First-principles data

PbCu2O2 [C2/c] | r2SCANh | cell volume per atom: 15.1 Å^3/atom; vs experiment: volume = 15.08 Å³/atom (diffraction)
ScOs2 [P63/mmc] | PBE+D3 | cell volume per atom: 16.4 Å^3/atom
Be4B (tetraberyllium boride) [No. 129] | optB86b-vdW | cell volume per atom: 7.8 Å^3/atom; vs experiment: volume = 8.00 Å³/atom (diffraction)
NaInO2 (sodium indate) [No. 166] | rev-vdW-DF2 | cell volume per atom: 12.6 Å^3/atom
Na2SiO3 (sodium metasilicate) [No. 36] | DFT (r2SCAN) | cell volume per atom: 12.7 Å^3/atom; vs experiment: volume = 12.58 Å³/atom (diffraction)
CdNa2Ge2S6 [No. 9] | vdW-DF3-opt2 | cell volume per atom: 23.9 Å^3/atom; vs experiment: volume = 23.93 Å³/atom (293 K, diffraction)
Fe3Al [Fm-3m] | AM05 | cell volume per atom: 11.3 Å^3/atom
szomolnokite (FeSO4·H2O) [No. 15] | DFT-PBEsol | cell volume per atom: 10.1 Å^3/atom; vs experiment: volume = 10.12 Å³/atom (diffraction)
Sc2Cu2Sr3O5S2 [No. 139] | HSEsol | cell volume per atom: 14.9 Å^3/atom; vs experiment: volume = 15.42 Å³/atom (diffraction)
2H-gallium(II) sulfide | DFT (r2SCAN) | cell volume per atom: 22.6 Å^3/atom; vs experiment: volume = 21.57 Å³/atom (diffraction)
Ni3Ce7 [No. 186] | r2SCAN+D3 (remark: it relaxed far from the starting structure) | cell volume per atom: 22.4 Å^3/atom
Pb2NbO8Se2Cl [No. 4] | SCAN | cell volume per atom: 16.6 Å^3/atom; vs experiment: volume = 16.40 Å³/atom (293 K, diffraction)